Calculated properties

Crystal  Symmetry  System  Method  Remark  Result  experiment
Hf₂ZrN₂  C2/m, no. 12  -  PBEsol  -  average volume per atom 14 Å^3/atom  -
HfMoGe  Pnma  +1% biaxial strain in the (010) plane  HSE06  -  electronic density of states near the Fermi level (within about 0.4 eV) 0.340 states/eV per atom; total energy per atom referenced to zero strain 2.935 meV per atom; average in-plane normal stress (+ tensile, − compressive) 2.769 GPa  -
AgSn₂Te₃  Immm, no. 71  uniaxial strain ∥ [010]: +3%, transverse dimensions constant  rMS-RPBEl  -  computed band gap 0.0 eV  -
Ti₂AlC  R3m, no. 160  -  PET-OMat-S (machine-learned potential)  -  average volume per atom 14 Å^3/atom  -
B₂PSb  R3m, no. 160  under biaxial strain of +3% in the (112̄0) plane  PBEsol on HSE06 bands+SOC  doubtful  directionally averaged hole mobility at 300 K 2115 cm² V⁻¹ s⁻¹; average μ_h in the strain plane at 300 K 1282 cm² V⁻¹ s⁻¹; out-of-plane hole mobility at 300 K (normal to the strain plane) 3781 cm² V⁻¹ s⁻¹  -
AgMnO₂  C2/m, no. 12  (100)-plane biaxial strain: +2%, cell clamped out of plane  HSE06  not the ground state  computed band gap 1.8 eV  unstrained AgMnO2 (C2/m): band gap = 1.43 eV (powder, indirect optical transition)
YAu2Si2  I4/mmm  -  PBEsol  without LO-TO splitting  maximum zone-center phonon frequency (no LO-TO splitting) 493 cm^-1  -
PdNiGe  P4/nmm, no. 129  -  r2SCAN  without LO-TO splitting  maximum zone-center phonon frequency (no LO-TO splitting) 290 cm^-1  -
SrAl4O7  C2/c  -  DD-r2SCANH  -  computed band gap 7.7 eV  SrAl4O7 (C2/c): optical gap = 5.11 eV (powder, doped with 15% Dy3+, combustion synthesis, UV absorption)
GaPV₂O₈  C2/m, no. 12  -  r2SCAN  -  highest spin moment of any atom 0.748 Bohr magnetons  -
CsNaHgS₂  I4̄m2, no. 119  -  HSE06  -  ΔE_f -0.9 eV per atom  -
ZrInSe  P4/nmm, no. 129  -  r2SCAN  -  ab-plane electron-phonon resistivity at 300 K 18.09 uOhm cm; ρ_c (phonon-limited, 300 K) 262.9 uOhm cm; total EPC strength λ 0.453; conduction-electron mean free path at 300 K 8.135 nm  -
ScPdAu  I4mm, no. 107  -  r2SCAN  -  average volume per atom 18 Å^3/atom  -
AgIn3As2S2  P-4m2  -  LDA  -  average volume per atom 25 Å^3/atom  -
La₂Zr₂O₅Te₂  I4/mmm, no. 139  -  MACE-MPA-0+D3(BJ) (machine-learned potential)  doubtful: it relaxed to a cell whose proportions differ from the given one's by over 8%  C44 22.34 GPa; Voigt-Reuss-Hill Poisson ratio ν_VRH 0.325; longitudinal sound velocity v_l (polycrystalline) 5.080 km/s; S-wave velocity of the polycrystalline material 2.585 km/s; Debye temperature derived from elastic moduli 316.4 K  -
TaSi2  Cmcm  on the lattice of ZrSi2  PBEsol  -  electronic density of states near the Fermi level (within about 0.2 eV) 0.463 states/eV per atom  -